DFT results

| Compound | Space group | System | measured | Theory | Remark | Result |
|---|---|---|---|---|---|---|
| monoclinic Co2Na2O3F2 | C2, monoclinic | - | - | r2SCAN meta-GGA | - | computed gap between occupied and unoccupied bands at the sampled k-points (may overestimate the band gap, reported as 0 below 0.1 eV) 0.54 eV |
| Zn7Cu | Fmmm | -4.5% biaxial strain in the (010) plane, other dimensions held | - | r2SCAN meta-GGA | - | mean nearest-neighbour (NN) spacing 2.489 Å; minimum first-shell coordination distance d_min of Zn 2.488 Å; longest Zn bond length in the first coordination shell 2.713 Å |
| orthorhombic RuYbSe3 | Pnma, orthorhombic | - | - | r2SCAN meta-GGA | doubtful | formation energy -1.0 eV per atom |
| monoclinic TaNa3F8 | C2/c, monoclinic | biaxial ε∥ = +1%, (100) plane | unstrained TaNa3F8 (C2/c): volume 12.42 Å³/atom (diffraction) | PET-OMat-S+D3(BJ) (machine-learned potential) | - | volume per atom 13 Å³ per atom |
| triclinic Sn2LiCl5 | P1, triclinic | +3% biaxial strain parallel to (001), zero out-of-plane strain | - | HSE12 | - | computed direct band gap 3.830 eV |
| tetragonal BiScBa2N6 | P4/mmm, tetragonal | +0.8% axial strain in the [110] direction | - | HSE06 hybrid DFT | - | volume per atom 16 Å³ per atom |
| rhombohedral Ca4As2HBr | R3m, rhombohedral | ordered R3m structure with 30% unlike-atom pairs | - | BEEF-vdW | doubtful: it includes the strain energy of another functional's geometry | energy relative to the R-3m ordering with 40% unlike pairs 106.9 meV atom⁻¹ |
| trigonal RuTi2 | P-3m1, trigonal | - | - | PBEsol+SOC | - | N(E) within ~0.2 eV of EF 1.002 states/eV per atom; highest spin magnetic moment among all atomic sites 0.792 Bohr magnetons; max. abs. orbital moment on a single atom 0.019 Bohr magnetons |